DFT results

Be2SnSiP4 (I-4), +2% biaxial strain in the (001) plane by M06-SX => calculated VBM–CBM gap 1.87 eV
Al2SSe2 (Imm2), constrained to the Ga2SSe2 lattice by hybrid DFT (HSE06) => calculated direct gap Eg,dir 3.284 eV
MgZn5 (R32) by optPBE-vdW => calculated VBM–CBM gap 0.00 eV [lab value: MgZn5 (phase not stated): band gap = 0 eV (metallic, no gap)]
TiRh7 (Fm-3m) by HSEsol => D(E) averaged from about 0.2 eV below to about 0.2 eV above EF 0.795 states/eV per atom
MoRuNi2 (I-4m2) by DFT (LDA) (remark: doubtful: it includes the strain energy of another functional's geometry) => ΔEf -0.04 eV atom⁻¹
AgCd2InS4 (I-42m), at 3 GPa by DFT (PBEsol) => lowest ω_opt(Γ) (< 0 if imaginary) 33.95 cm^-1
Cs2BaZn2Se3S (Cm) by DD-r²SCANH => calculated direct gap Eg,dir 3.421 eV
D019 Fe3Sn (P63/mmc), +5.4% shear strain between [11-20] and [0001] by SevenNet-0 (machine-learned potential) => lowest ω_opt(Γ) (< 0 if imaginary) 69.54 cm^-1
Nb3MoRu2 (P4/mmm) by PET-OMat-S (machine-learned potential) => C44 65.84 GPa, Hill-averaged Poisson ratio 0.353, aggregate compressional wave velocity VP 5.676 km/s, isotropic aggregate VS 2.706 km/s, Debye characteristic temperature from elastic data 356.7 K
TeO2 (P42/mbc) by DFT (LDA) (remark: doubtful: it includes the strain energy of another functional's geometry) => ΔEf -1.30 eV atom⁻¹ [lab value: TeO2 (P41212): formation enthalpy = -322.7 kJ/mol]
Ruddlesden–Popper Sr3Ti2O7 (I4/mmm), +0.8% biaxial strain in the (001) plane by revM06 => calculated direct gap Eg,dir 5.713 eV
AuCd5 (P-62m) by HISS+SOC => atomic volume 20.1 Å³/atom